Re<sub>2</sub>O<sub>4</sub>Cl<sub>5</sub> (space group P1, triclinic) / r²SCAN / largest local magnetic moment (spin contribution) 0.782 μB
SbO<sub>2</sub>F (space group P4<sub>2</sub>/mmc, tetragonal) / PBEsol / D(E) averaged from about 0.2 eV below to about 0.2 eV above E<sub>F</sub> 0.187 states/eV per atom
tetragonal lanthanum dicarbide (space group I4/mmm, tetragonal), uniaxial [001] strain of +1.6% / WC / volume per atom 17 Å³/atom [experiment: unstrained LaC2 (I4/mmm): volume = 16.95 Å³/atom (diffraction)]
delta-hafnium dihydride / PBEsol (remark: doubtful: the cell is unstable against strain in DFT) / elastic constant C<sub>11</sub> 98.05 GPa / elastic constant C<sub>12</sub> 189.2 GPa / elastic constant C<sub>44</sub> -45.35 GPa
Ni3Pd (space group Fm-3m) / PBEsol / ΔH<sub>f</sub> 0.1 eV atom⁻¹
cubic perovskite barium titanate / r2SCAN+rVV10 / incompressibility 186 GPa [experiment: bulk modulus = 200 GPa (cubic perovskite)]
SiGe (space group Ama2) / LDA / volume per atom 21 Å³/atom
Ga2NAs (space group R3m), +1.5% uniaxial strain along [1-100] / PBEsol / D(E) averaged from about 0.2 eV below to about 0.2 eV above E<sub>F</sub> 0.135 states/eV per atom
NiAuZn<sub>2</sub>Ge<sub>2</sub> (space group R3m, rhombohedral), keeping the PtAuZn<sub>2</sub>Ge<sub>2</sub> lattice / PBEsol / mean distance to the closest neighbouring atom 2.480 Å / average of the 8 shortest interatomic distances from the Ni site 2.497 Å
zincblende aluminum phosphide (space group F-43m, cubic), +2% equibiaxial strain in (111) / r²SCAN / calculated direct gap E<sub>g</sub>,dir 3.304 eV [experiment: unstrained AlP (F-43m): smallest direct gap = 3.6 eV (298 K)]
indium monosulfide (InS) (space group R3m, rhombohedral) / PBE+D3(BJ) (remark: without LO-TO splitting) / ω<sub>max</sub>(Γ) 289 1/cm [experiment: InS (Pnnm): highest zone-centre phonon = 317.6 cm⁻¹ (single crystal, 300 K, Raman scattering)]
LiNbO3-type lithium tantalate, under uniaxial strain of +1.5% in the [11-20] direction, other dimensions fixed / r²SCAN (remark: doubtful) / hole conductivity effective mass (directional harmonic mean) 2.140 mₑ
WMoS<sub>2</sub>Se<sub>2</sub> (space group P-6m2, hexagonal) / optB86b-vdW / calculated bandgap energy 0.6 eV [experiment: WMoS2Se2 (alloy, P63/mmc): optical gap = 1.74 eV (nanostructure, UV-Vis absorbance)]
Y<sub>2</sub>Bi<sub>2</sub>SbCl (space group P3m1, trigonal) / r2SCAN+rVV10 / ΔH<sub>f</sub> -0.7 eV atom⁻¹
Sc<sub>5</sub>Ga<sub>2</sub>N<sub>7</sub> (space group R-3m, rhombohedral) / PBE / electron effective mass m* 0.29 mₑ
GeSi<sub>2</sub>C<sub>3</sub> (space group P6<sub>3</sub>mc, hexagonal), (11-20) plane strained biaxially by -2.4%, remaining dimensions unchanged / PBE / mean distance to the closest neighbouring atom 1.870 Å / distance from silicon to the closest atom in its first coordination shell 1.848 Å / distance from Si to its farthest first-shell neighbor 1.896 Å